Y4In3GaSe2 in Pm; HSE; volume: 25 Å³ per atom
Sn2ZrS3Se3 in P3m1, at 2 GPa; r2SCAN+D3(BJ); volume: 23 Å³ per atom
bismuth telluride in P21/m; HSE; calculated band gap: 1.4 eV; vs observed: Bi2Te3 (phase not stated): band gap 0.15 eV (approximate value)
WSnO4 in Pnna, +0.75% biaxial strain in the (100) plane; GGA-PBEsol (remark: without LO-TO splitting); highest zone-center phonon: 951 cm⁻¹; vs observed: unstrained WSnO4 (Pnna): highest zone-centre phonon 778 cm⁻¹ (powder, micro-Raman spectroscopy)
ZrAs2O6F2 in P-3m1; SevenNet-0+D3(BJ) (machine-learned potential); volume: 16 Å³ per atom
ScAgIn in Pm; OFR2; density of states within about 0.4 eV of the Fermi level: 0.687 states/eV per atom
AgSbSn2 in P4/mmm; r²SCAN; formation energy: 0.2 eV per atom
Nb10SnPb in C2/m, -2.25% uniaxial strain along [100]; DFT-LDA; density of states within about 0.4 eV of the Fermi level: 0.817 states/eV per atom; energy relative to the unstrained cell: 4.028 meV/atom; uniaxial stress, positive in tension: -3.286 GPa
LiBa4CuC2O10 in I-42m; r²SCAN (remark: without LO-TO splitting); highest zone-center phonon: 1457 cm⁻¹
CsGaSbH in P3m1; vdW-DF2; formation energy: -0.5 eV per atom
PtSi2 in Fm-3m; optB86b-vdW; calculated band gap: 0.0 eV
Hf3Se2 in I4/mmm, +1.5% uniaxial strain along [110]; DFT-LDA; volume: 20 Å³ per atom
Zr2PtAl3 in P3m1, on the lattice of Ti2PtAl3; SevenNet-0 (machine-learned potential) (remark: without LO-TO splitting); highest zone-center phonon: 451 cm⁻¹
Sn2CGe in P63mc, -3.6% biaxial strain in the (10-10) plane; r2SCAN+SOC; calculated band gap: 0.0 eV
Mg4CuTl in I422; PET-OMat-S (machine-learned potential); volume: 21 Å³ per atom
ordered GaP0.2As0.8 in I-4m2, -1.6% biaxial strain in the (001) plane; TM (remark: doubtful: the cell may not be fully relaxed); energy relative to the unstrained cell: 2.492 meV/atom; mean in-plane stress, positive in tension: -2.092 GPa
Ti2VSi2 in P4/mbm, -0.5% uniaxial strain along [110]; HSE (remark: without LO-TO splitting); highest zone-center phonon: 508 cm⁻¹
Ti3ZnGa3Ge2 in P-62m; MACE-MPA-0 (machine-learned potential); formation energy: -0.3 eV per atom
Ti2NiAl8 in P4/mmm; optPBE-vdW; volume: 16 Å³ per atom
Rh3Pt3Au2Zn4 in I4/mmm, -0.8% uniaxial strain along [001]; SevenNet-0 (machine-learned potential) (remark: without LO-TO splitting); highest zone-center phonon: 203 cm⁻¹
NaAgGa2Te4 in I-4; MACE-MPA-0 (machine-learned potential); elastic Debye temperature: 143.4 K
AgAlO2 in P63/mmc; PET-OMAD-S (machine-learned potential); shear modulus (Hill average): 63.13 GPa; Young's modulus (Hill average): 168.0 GPa; energy relative to the R-3m structure: 0.21 meV/atom; Poisson's ratio (Hill average): 0.330
RbAu2SbSe4 in I222, at 1.5 GPa; TASK; calculated band gap: 1.4 eV
TaNbAsN in Pc; optB88-vdW; volume: 17 Å³ per atom
rhodium monoboride in P-6m2; MS2; density of states within about 0.2 eV of the Fermi level: 0.315 states/eV per atom; mean Fermi velocity: 3.209 10⁵ m/s; Drude plasma energy (mean over directions): 3.262 eV; Drude plasma energy (in the basal plane): 3.520 eV; resistivity times mean free path, ρλ (mean over directions): 17.10 10⁻¹⁶ Ω m²; resistivity times mean free path, ρλ (in the basal plane): 14.88 10⁻¹⁶ Ω m²
delafossite copper gallium oxide in R-3m, at 10 GPa; r2SCAN+D3(BJ)-ATM; static dielectric constant: 10
NS2O in P-1, at 2 GPa; DD-r2SCANH; calculated smallest direct gap: 3.998 eV
MgSe in P42/mnm, +1.6% biaxial strain in the (100) plane; evGW@r2SCAN; calculated band gap: 4.8 eV; vs observed: unstrained MgSe (zinc blende, F-43m): band gap 4.05 eV (300 K)
In3Ga2P3Sb2 in R3m; PBEsol0+SOC; volume: 26 Å³ per atom
Li2CdSnTeSe3 in Cm; GGA-PBEsol; transverse speed of sound in a polycrystal: 1.607 km/s; elastic Debye temperature: 179.0 K
K4H4TeS3 in P1; r²SCAN; transverse speed of sound in a polycrystal: 1.683 km/s; elastic Debye temperature: 195.9 K
YMoO3 in Pnma, +1.2% uniaxial strain along [001]; GGA-PBEsol (remark: not the ground state; doubtful); energy relative to the unstrained cell: 0.928 meV/atom; uniaxial stress, positive in tension: 2.176 GPa